{"formula": "ScTa₂S₄", "sg": "Imm2", "xc": "r²SCAN", "bulk modulus [GPa]": 109}
{"formula": "alpha-Mg₂C₃", "xc": "r²SCAN", "bulk modulus [GPa]": 96, "experimental value": "Mg2C3 (C2/m): bulk modulus 103 GPa (powder, X-ray diffraction in a diamond anvil cell)"}
{"formula": "Ba2AlGe2", "sg": "Ibam", "xc": "r²SCAN", "bulk modulus [GPa]": 34}
{"formula": "LaPd", "sg": "Cmcm", "xc": "r²SCAN", "bulk modulus [GPa]": 70}